Calculated properties

- WSi$_{2}$ (tungsten disilicide) in Pnma, No. 62, (001) in-plane biaxial strain of +1.6%, no out-of-plane cell relaxation: hybrid DFT (HSE06) calculated electronic band gap 0.00 eV; vs measured: WSi2 (hexagonal, P6222): band gap 0.4 eV (film, resistivity vs temperature)
- Gd$_{3}$SbO$_{7}$ in Cmcm, No. 63: r2SCANh largest local spin magnetic moment μ$_{spin}$ 6.776 μ_B
- POCl$_{3}$ in Pmn2$_{1}$, No. 31, pressure: 3 GPa: evGW@r2SCAN strong optical absorption onset E$_{onset}$ at 10 μm⁻¹ 9.227 eV, reflectance (589 nm) 5.504 %, RI at 589 nm 1.613, imaginary refractive index (589 nm) 0.000, RI at 193 nm 1.730, imaginary refractive index (193 nm) 0.000
- C$_{24}$H$_{56}$BiI$_{9}$N$_{4}$ in P-1, No. 2, uniaxial [010] strain of -1.5%: HLE16 calculated minimum direct band gap 2.040 eV; vs measured: unstrained C24H56BiI9N4 (P-1): optical gap 1.58 eV (absorption onset)
- PbY$_{2}$C in P6$_{3}$/mmc, No. 194, at the lattice parameters of Y$_{2}$SnC: DFT (PBEsol) compression modulus 88 GPa
- UNaSe$_{4}$ in R-3m, No. 166: DFT (PBEsol) enthalpy of formation -0.69 eV per atom
- PbCo$_{4}$Sc$_{5}$ in P4/mmm, No. 123: hybrid DFT (HSE06) (remark: doubtful: it relaxed to a cell whose proportions differ from the given one's by over 8%) enthalpy of formation -0.49 eV per atom
- C$_{2}$Cl$_{4}$N$_{3}$P in Cmcm, No. 63, pressure: 8 GPa: DFT-LDA average volume per atom 14.4 Å^3/atom